Compound, Symmetry, Case, Functional, V/N [Å³/atom], measured
Co2Ni2Pt, R3m, +1.2% equibiaxial strain in (11-20), SevenNet-l3i5 (machine-learned potential), 12.3, -
Zr6CN5, C2/m, +1% biaxial strain in the (010) plane, PBE, 12.5, -
AuBaBi, P6_3/mmc, at 1 GPa, SevenNet-0 (machine-learned potential), 32.9, AuBaBi (P63/mmc) at ambient pressure: volume = 31.84 Å³/atom (diffraction)
Pd2Rh, C2/m, -, PBE, 14.9, -
Al2In4P3Sb3, Cm, +1.5% equibiaxial strain in (001), PET-OMat-S (machine-learned potential), 29.6, -
As3Ga2In, Imm2, -, LDA, 23.8, -
CuInO, Cmme, -, MACE-MPA-0 (machine-learned potential), 17.7, -
Ca3Zr3Sn2C2, P-4m2, -0.5% biaxial strain in the (100) plane, PBEsol, 20.4, -
Al3As7Ga4, R3m, -, PBEsol, 22.8, -
AgNbO3, Pm-3m, -, revPBE, 12.9, "AgNbO3 (Pbcm): volume = 12.15 Å³/atom (292 K, diffraction)"
Co5Pd, R32, -, EAM (force field), 11.8, -
GeO8Si2Sn, Imm2, -1.2% equibiaxial strain in (100), SevenNet-l3i5 (machine-learned potential), 9.4, -
Al, Fm-3m, -, PET-OMAD-S (machine-learned potential), 16.2, volume = 16.41 Å³/atom (diffraction)
HfTiSi2, P21/m, +3% biaxial strain in the (100) plane, PBE, 16.9, -
CuGa2Sn, Pmm2, -, PBEsol, 17.9, -
N6Nb3Ta2Ti, P3m1, -, PBEsol, 10.5, -